[SCAN] ordered Ba0.5Sr0.5Ga4 (C2/m): density of states within about 0.2 eV of the Fermi level = 0.242 states/eV per atom
[MACE-MPA-0 (machine-learned potential)] Sn2Mo (P6_422): volume = 19.6 Å³/atom
[PBE] HfTiPb2O6 (Pmm2) (remark: doubtful): electron effective mass = 1.20 m_e
[Stillinger-Weber (force field)] ordered Hg0.5Zn0.5Te (P3m1): volume = 30.9 Å³/atom
[PBEsol] ordered Zr0.5Hf0.5O2 (P-4m2): volume = 11.0 Å³/atom
[GFN1-xTB (tight binding)] 4H-carborundum (P6_3mc): energy relative to the R3m structure = 9.05 meV/atom
[PBE0@PBE] ordered In0.75Al0.25N (P3m1): calculated band gap = 1.81 eV
[PBEsol] MoCu2Li2S4 (I-42m): density of states within about 0.2 eV of the Fermi level = 0.421 states/eV per atom, spin polarisation near the Fermi level = 65.63 %, largest spin moment on one atom = 1.176 μB
[rigid-ion Morse (force field)] α-PbO2-type germanium(IV) oxide: volume = 9.3 Å³/atom [experimental value: GeO2 (P42/mnm): volume 9.23 Å³/atom (diffraction)]
[PBEsol] Sn3Ge2SiN8 (Pm), +2% biaxial strain parallel to (001), zero out-of-plane strain: calculated band gap = 0.74 eV
[PBEsol] WSSe, sheet, +1.5% uniaxial strain along a shortest lattice vector, other dimensions held: mean distance to the nearest neighbour = 2.441 Å, height between the outermost atoms = 3.225 Å, shortest distance from W to its first shell of neighbours = 2.404 Å, longest distance from W to its first shell of neighbours = 2.526 Å
[PBE+D3(BJ)] W4SeS7 (Cm), -1.6% biaxial strain in the (100) plane: hole mass (harmonic mean over directions) = 0.732 m_e, energy relative to the unstrained cell = 8.804 meV/atom, mean in-plane stress, positive in tension = -4.982 GPa